| Compound | Space group | System | Method | Remark | Result | expt. |
|---|---|---|---|---|---|---|
| FeYBC | P4mm | - | PBEsol | - | theoretical band gap E_g 0.0 eV | - |
| HgV2S4 | Fd-3m | - | HSE06 | - | magnetic moment 0.6 μB per atom | - |
| Sc-Ta-Pd compound ScTaPd6 | P4/mmm | [001] axis strained uniaxially by +4.5% | LDA | - | theoretical band gap E_g 0.0 eV | - |
| ZrTeSe | P3m1 | - | optB88-vdW | - | formation enthalpy -1.2 eV/atom | - |
| HfZrNb2N4 | Pmm2 | - | PET-MAD-S 1.6 (machine-learned potential) | - | formation enthalpy -1.7 eV/atom | - |
| Na4AsBr | I4/mmm | biaxially strained by -3% in the (001) plane | PBE | - | cell length a 6.483 Å; c lattice constant 7.847 Å; crystallographic density D_x 2.485 g cm⁻³; mean nearest-neighbour distance 3.017 Å; minimum first-shell coordination distance d_min of As 3.017 Å; distance from As to its farthest first-shell neighbor 3.017 Å | - |
| hafnium zirconium titanium oxide HfZr2TiO8 | I-42m | - | PBEsol | without LO-TO splitting | highest-frequency Γ mode without LO–TO splitting 733 cm^-1 | - |
| potassium cadmium phosphide KCd4P3 | R-3m | +3% (0001) biaxial strain, out-of-plane dimension fixed | PET-OMAD-S (machine-learned potential) | - | E_strain 15.95 meV/atom; direction-averaged in-plane stress σ_ip (positive for tension) 3.327 GPa | - |
| SiGe | P3m1 | - | PET-MAD-S 1.6 (machine-learned potential) | - | cell volume per atom 21 A^3/atom | - |
| B3Sb2As | Imm2 | biaxially strained by +0.75% in the (001) plane | PBEsol | doubtful | static k value 12 | - |
| zinc-blende cadmium oxide | - | - | AM05 | - | Debye temperature (elastic) 217.9 K | CdO (Fm-3m): Debye temperature 450 K |
| gold(III) sulfide | Fdd2 | - | PBEsol | - | formation enthalpy 0.0 eV/atom | - |
| strontium calcium tungsten oxide Sr2CaWO6 | Fm-3m | - | PBEsol | - | cell volume per atom 14 A^3/atom | Sr2CaWO6 (P21/c): volume 13.84 Å³/atom (293 K, diffraction) |
| Co-In-Sn compound CoInSn2 | P-6m2 | - | PBEsol | doubtful | D(E) averaged from about 0.2 eV below to about 0.2 eV above E_F 0.739 states/eV per atom | - |
| yttrium gallium oxide YGa3O6 | R3 | biaxially strained by -1% in the (0001) plane | PBE | - | (0001) out-of-plane strain 0.809 % | - |
| Al2AsP | P-4m2 | [110] axis strained uniaxially by -1.5% | PBE | - | E_strain 1.236 meV/atom; uniaxial stress (tension positive) -1.145 GPa | - |
| Mo-Al compound MoAl2 | I41/amd | P = 4 GPa | PBE | - | cell length a 3.864 Å; c lattice constant 23.87 Å; crystallographic density D_x 5.588 g cm⁻³; mean nearest-neighbour distance 2.624 Å | - |
| Mo2SSe2Te | P3m1 | P = 8 GPa | GW (G0W0@PBE) | - | theoretical band gap E_g 0.5 eV | - |
| Ag5Pb2O6 | P-31m | - | PET-OMat-S (machine-learned potential) | - | cell volume per atom 16 A^3/atom | volume 15.03 Å³/atom (diffraction) |
| CdZnSSe | P3m1 | - | LDA | - | orientationally averaged effective hole mass (harmonic average) 0.276 mₑ | - |
| strontium titanium tin oxide Sr2TiSnO6 | I4/m | [001] axis strained uniaxially by -0.75% | PBEsol | - | theoretical band gap E_g 3.1 eV | - |
| lead magnesium sulfide PbMgS2 | P3m1 | - | PBEsol | - | formation enthalpy -0.8 eV/atom | - |
| WMoSe4 | C2/m | -4.5% uniaxial strain along [010] | PBE+D3(BJ) | - | cell length a 26.32 Å; b-axis length 3.133 Å; c lattice constant 5.726 Å; crystallographic density D_x 8.586 g cm⁻³; mean nearest-neighbour distance 2.511 Å; minimum first-shell coordination distance d_min of Se 2.508 Å | - |
| Co-Fe-Al compound Co2FeAl | Cmmm | Cmmm-ordered, unlike-pair fraction 50% | LDA | - | magnetic moment 1.2 μB per atom | Co2FeAl (Fm-3m): saturation moment per atom 1.317 μB |
| SnSi3O8 | Cmmm | - | HSE06@PBE | - | theoretical lowest direct band-gap energy E_dir 5.392 eV | - |
| PtNiSi2 | Pmc21 | -2.25% biaxial strain in the (001) plane | PBE | - | electronic density of states at the Fermi level N(E_F) 0.243 states/eV per atom; E_strain 12.94 meV/atom; direction-averaged in-plane stress σ_ip (positive for tension) -6.528 GPa | - |
| InAl2N3 | Cm | +3% biaxial strain in the (010) plane | PBEsol | - | distance from N to its farthest first-shell neighbor 2.196 Å; (010) out-of-plane strain -1.806 % | - |
| CsCl-type CsAu | Pm-3m | +2% uniaxial strain along [110], other dimensions held | PBE | - | mean nearest-neighbour distance 3.786 Å; minimum first-shell coordination distance d_min of Cs 3.786 Å; distance from Cs to its farthest first-shell neighbor 3.837 Å | - |
| WMo3 | R-3m | -1.2% uniaxial strain along [1-100] | PBE | - | average Poisson strain 0.375 % | - |
| Ru-Co-Ni compound RuCoNi2 | Cc | - | PBE | - | magnetic moment 0.7 μB per atom | - |
| Th-Al compound Th3Al2 | P4/mbm | biaxially strained by +1.5% in the (001) plane | r2SCAN | - | cell length a 8.724 Å; c lattice constant 3.668 Å; crystallographic density D_x 8.922 g cm⁻³; mean nearest-neighbour distance 3.062 Å; minimum first-shell coordination distance d_min of Th 3.134 Å; distance from Th to its farthest first-shell neighbor 3.685 Å | unstrained Th3Al2 (P4/mbm): density 8.945 g/cm³ (X-ray density); unstrained Th3Al2 (U3Si2 type, P4/mbm): a = 8.125, c = 4.217 Å |
| RbLaSi2O6 | P4/mmm | - | MACE-MPA-0 (machine-learned potential) | without LO-TO splitting | highest-frequency Γ mode without LO–TO splitting 731 cm^-1 | - |